Formula  Space group  Case  Theory  Result  experimental value
TlPSe₂S  P4₂/mnm  -  HSE  computed band gap 1.80 eV  -
calcium indium tantalum oxide Ca₂InTa₃O₁₀  P4/mmm  -  r²SCAN  mass density 6.53 g cm⁻³; energy relative to competing phases 126 meV atom⁻¹; E_coh per atom 6.64 eV per atom  -
CaCoSi₂O₆ pyroxene  -  -  r2SCAN+U  cell volume per atom 11.1 Å3/atom  volume = 11.09 Å³/atom (diffraction)
lutetium indium gallium oxide LuInGa₂O₆  P1̄  -  r²SCAN  electron effective mass for density of states calculations 0.29 m₀; m*_e along the lightest axis 0.28 m₀; electron effective mass in the heaviest direction 0.31 m₀; CB to CB+1 separation ΔE at the CBM k-point 3.28 eV; density of states effective mass of holes m_dh 5.45 m₀; lowest hole effective mass in any crystal direction 1.84 m₀  -
sodium silver selenide Na₄Ag₂Se₃  Immm  temperature: 300  PET-MAD, anharmonic (SCPH), static frequency at 300 K, on a structure that the potential relaxed and DFT didn't  static frequency of the lowest Γ-point optical phonon at 300 K from SCPH with a machine-learned potential -32 cm^-1  -
lithium copper arsenide Li₁₅Cu₈As₆  R3̄m  -  BEEF-vdW  computed band gap 0.00 eV  -
intermetallic Au₂Bi  Fd3̄m  -  r²SCAN  mass density 15.49 g cm⁻³; energy relative to competing phases 27 meV atom⁻¹; E_coh per atom 3.02 eV per atom; total density of states (TDOS) at E_F 0.21 per eV per atom  density = 15.891 g/cm³ (maldonite, Cu2Mg type, 298 K, X-ray density)
In₃SbTe₂  Immm  -  isotropic Eliashberg theory in PBEsol  isotropic Eliashberg T_c 0.2 K  -